DFT results

Task: estimate the r2SCAN result for ZrAsO4 (Cm) (at 300 K).
Answer: lattice thermal conductivity along the a axis 4.6 W/m-K, b-axis lattice thermal conductivity 6.0 W/m-K and lattice thermal conductivity κ$_l$ in the c direction 3.2 W/m-K

Task: estimate the r2SCAN+rVV10 result for Sr$_2$SbH (P4/nmm) (for T = 300 K).
Answer: lattice thermal conductivity along the a axis 4.8 W/m-K, b-axis lattice thermal conductivity 4.8 W/m-K and lattice thermal conductivity κ$_l$ in the c direction 3.1 W/m-K

Task: estimate the r2SCAN result for magnesium cadmium sulfide (Mg$_5$CdS$_6$) (C2/m) (for T = 300 K).
Answer: lattice thermal conductivity 4.4 W/m-K, κ$_{lat}$ without phonon-isotope scattering 4.5 W/m-K, phonon thermal conductivity κ$_{ph}$ in grains of size 100 nm 3.1 W/m-K, thermal diffusivity of the lattice 2.1 mm²/s, isochoric heat capacity per unit volume 2.09 MJ/(m³ K) and specific-heat-weighted anharmonic phonon linewidth in percent of frequency 2.4

Q: What does r2SCAN give for lithium zirconium nitride (P$\bar{3}$m1) (for T = 600 K)?
A: The lattice thermal conductivity along the a axis is 7.1 W/m-K, the b-axis lattice thermal conductivity is 7.1 W/m-K and the lattice thermal conductivity κ$_l$ in the c direction is 3.8 W/m-K.

Task: estimate the r2SCAN result for GaCu$_2$TbSr$_2$O$_7$ (Ima2) (for T = 300 K).
Answer: lattice thermal conductivity 3.2 W/m-K, κ$_{lat}$ without phonon-isotope scattering 3.2 W/m-K, phonon thermal conductivity κ$_{ph}$ in grains of size 100 nm 2.6 W/m-K, thermal diffusivity of the lattice 1.2 mm²/s, isochoric heat capacity per unit volume 2.64 MJ/(m³ K) and specific-heat-weighted anharmonic phonon linewidth in percent of frequency 3.1

Q: What does r2SCAN+U give for farringtonite-type MgCo$_2$P$_2$O$_8$ (for T = 600 K)?
A: The lattice thermal conductivity is 2.4 W/m-K, the κ$_{lat}$ without phonon-isotope scattering is 2.4 W/m-K, the phonon thermal conductivity κ$_{ph}$ in grains of size 100 nm is 2.1 W/m-K, the thermal diffusivity of the lattice is 0.82 mm²/s, the isochoric heat capacity per unit volume is 2.93 MJ/(m³ K) and the specific-heat-weighted anharmonic phonon linewidth in percent of frequency is 4.1.

Q: What does r2SCAN+U give for barium chromium tungsten oxide (Ba$_2$CrWO$_6$) (I4/mmm) (for T = 600 K)?
A: The lattice thermal conductivity is 2.4 W/m-K, the κ$_{lat}$ without phonon-isotope scattering is 2.4 W/m-K, the phonon thermal conductivity κ$_{ph}$ in grains of size 100 nm is 2.1 W/m-K, the thermal diffusivity of the lattice is 0.85 mm²/s, the isochoric heat capacity per unit volume is 2.83 MJ/(m³ K) and the specific-heat-weighted anharmonic phonon linewidth in percent of frequency is 5.0.

Q: What does r2SCAN+U give for tavorite lithium nickel fluorosulfate (for T = 300 K)?
A: The lattice thermal conductivity is 3.2 W/m-K, the κ$_{lat}$ without phonon-isotope scattering is 3.2 W/m-K, the phonon thermal conductivity κ$_{ph}$ in grains of size 100 nm is 2.6 W/m-K, the thermal diffusivity of the lattice is 1.2 mm²/s, the isochoric heat capacity per unit volume is 2.63 MJ/(m³ K) and the specific-heat-weighted anharmonic phonon linewidth in percent of frequency is 3.6.

Task: estimate the r2SCAN+U result for potassium sodium manganese oxide (KNaMnO$_2$) (Cccm) (for T = 300 K).
Answer: lattice thermal conductivity 1.6 W/m-K, κ$_{lat}$ without phonon-isotope scattering 1.6 W/m-K, phonon thermal conductivity κ$_{ph}$ in grains of size 100 nm 1.4 W/m-K, thermal diffusivity of the lattice 0.67 mm²/s, isochoric heat capacity per unit volume 2.34 MJ/(m³ K) and specific-heat-weighted anharmonic phonon linewidth in percent of frequency 5.8

Task: estimate the r2SCAN result for Ni$_4$Zr$_3$Sb$_2$As$_2$ (I$\bar{4}$2m) (for T = 600 K).
Answer: lattice thermal conductivity 3.4 W/m-K, κ$_{lat}$ without phonon-isotope scattering 3.5 W/m-K, phonon thermal conductivity κ$_{ph}$ in grains of size 100 nm 2.6 W/m-K, thermal diffusivity of the lattice 1.6 mm²/s, isochoric heat capacity per unit volume 2.17 MJ/(m³ K) and specific-heat-weighted anharmonic phonon linewidth in percent of frequency 1.5

Task: estimate the r2SCAN+rVV10 result for rubidium potassium sulfide (RbKS) (Pnma) (for T = 300 K).
Answer: lattice thermal conductivity along the a axis 0.90 W/m-K, b-axis lattice thermal conductivity 1.0 W/m-K and lattice thermal conductivity κ$_l$ in the c direction 1.1 W/m-K

Q: What does r2SCAN give for 2H-silicon (for T = 600 K)?
A: The lattice thermal conductivity is 53 W/m-K, the κ$_{lat}$ without phonon-isotope scattering is 54 W/m-K, the phonon thermal conductivity κ$_{ph}$ in grains of size 100 nm is 24 W/m-K, the thermal diffusivity of the lattice is 27 mm²/s, the isochoric heat capacity per unit volume is 1.93 MJ/(m³ K) and the specific-heat-weighted anharmonic phonon linewidth in percent of frequency is 0.74.

Task: estimate the r2SCAN+rVV10 result for indium aluminum telluride (InAl$_3$Te$_4$) (P6$_3$mc) (for T = 300 K).
Answer: lattice thermal conductivity 9.3 W/m-K, κ$_{lat}$ without phonon-isotope scattering 10 W/m-K, phonon thermal conductivity κ$_{ph}$ in grains of size 100 nm 5.3 W/m-K, thermal diffusivity of the lattice 7.8 mm²/s, isochoric heat capacity per unit volume 1.20 MJ/(m³ K) and specific-heat-weighted anharmonic phonon linewidth in percent of frequency 0.64

Task: estimate the r2SCAN result for niobium dioxide (P$\bar{1}$) (for T = 300 K) (remark: metallic, and in good metals electrons carry most of the heat; the lattice part leaves out scattering by electrons, so may be too high).
Answer: lattice thermal conductivity 7.8 W/m-K, κ$_{lat}$ without phonon-isotope scattering 7.8 W/m-K, phonon thermal conductivity κ$_{ph}$ in grains of size 100 nm 5.3 W/m-K, thermal diffusivity of the lattice 3.1 mm²/s, isochoric heat capacity per unit volume 2.48 MJ/(m³ K) and specific-heat-weighted anharmonic phonon linewidth in percent of frequency 1.9
In experiments on NbO2 (I41/a), the thermal conductivity is 3 W/(m K) (film, 68 nm, in the basal plane, 295 K, time-domain thermoreflectance).

Task: estimate the r2SCAN result for BaSr2Ge3O9 (P-1) (at 300 K).
Answer: lattice thermal conductivity along the a axis 1.6 W/m-K, b-axis lattice thermal conductivity 1.5 W/m-K and lattice thermal conductivity κ$_l$ in the c direction 1.6 W/m-K

Q: What does r2SCAN give for Chevrel phase Mo$_6$CeS$_8$ (for T = 300 K) (remark: metallic, and in good metals electrons carry most of the heat; the lattice part leaves out scattering by electrons, so may be too high)?
A: The lattice thermal conductivity is 3.6 W/m-K, the κ$_{lat}$ without phonon-isotope scattering is 3.6 W/m-K, the phonon thermal conductivity κ$_{ph}$ in grains of size 100 nm is 2.3 W/m-K, the thermal diffusivity of the lattice is 1.8 mm²/s, the isochoric heat capacity per unit volume is 1.96 MJ/(m³ K) and the specific-heat-weighted anharmonic phonon linewidth in percent of frequency is 1.1.

Task: estimate the r2SCAN+U result for CoSnTeO6 (P-31c) (at 300 K).
Answer: lattice thermal conductivity 8.2 W/m-K, κ$_{lat}$ without phonon-isotope scattering 8.3 W/m-K, phonon thermal conductivity κ$_{ph}$ in grains of size 100 nm 5.4 W/m-K, thermal diffusivity of the lattice 3.2 mm²/s, isochoric heat capacity per unit volume 2.61 MJ/(m³ K) and specific-heat-weighted anharmonic phonon linewidth in percent of frequency 1.2

Q: What does r2SCAN+rVV10 give for Ag3TaSe3S (R3m) (at 300 K)?
A: The lattice thermal conductivity along the a axis is 1.5 W/m-K, the b-axis lattice thermal conductivity is 1.5 W/m-K and the lattice thermal conductivity κ$_l$ in the c direction is 1.9 W/m-K.

Q: What does r2SCAN give for Na2UTeO7 (Ama2) (at 300 K)?
A: The lattice thermal conductivity is 1.5 W/m-K, the κ$_{lat}$ without phonon-isotope scattering is 1.5 W/m-K, the phonon thermal conductivity κ$_{ph}$ in grains of size 100 nm is 1.3 W/m-K, the thermal diffusivity of the lattice is 0.60 mm²/s, the isochoric heat capacity per unit volume is 2.42 MJ/(m³ K) and the specific-heat-weighted anharmonic phonon linewidth in percent of frequency is 6.1.

Task: estimate the r2SCAN+rVV10 result for yttrium osmium bromide (Y$_4$OsBr$_4$) (C2/c) (for T = 600 K).
Answer: lattice thermal conductivity along the a axis 0.67 W/m-K, b-axis lattice thermal conductivity 0.67 W/m-K and lattice thermal conductivity κ$_l$ in the c direction 1.4 W/m-K

Q: What does r2SCAN give for silver palladium platinum sulfide (Ag$_2$PdPt$_3$S$_8$) (P2/m) (for T = 300 K)?
A: The lattice thermal conductivity along the a axis is 4.2 W/m-K, the b-axis lattice thermal conductivity is 5.3 W/m-K and the lattice thermal conductivity κ$_l$ in the c direction is 4.7 W/m-K.

Task: estimate the r2SCAN result for Pr$_2$Te$_4$O$_{11}$ (C2/c) (for T = 600 K).
Answer: lattice thermal conductivity along the a axis 1.6 W/m-K, b-axis lattice thermal conductivity 1.2 W/m-K and lattice thermal conductivity κ$_l$ in the c direction 1.2 W/m-K

Task: estimate the r2SCAN result for Zr$_3$Ni$_4$Bi$_4$ intermetallic (I$\bar{4}$2m) (for T = 300 K).
Answer: lattice thermal conductivity along the a axis 6.3 W/m-K, b-axis lattice thermal conductivity 6.3 W/m-K and lattice thermal conductivity κ$_l$ in the c direction 6.3 W/m-K

Task: estimate the r2SCAN+U result for perovskite dysprosium cobaltite (for T = 300 K).
Answer: lattice thermal conductivity along the a axis 10 W/m-K, b-axis lattice thermal conductivity 10 W/m-K and lattice thermal conductivity κ$_l$ in the c direction 10 W/m-K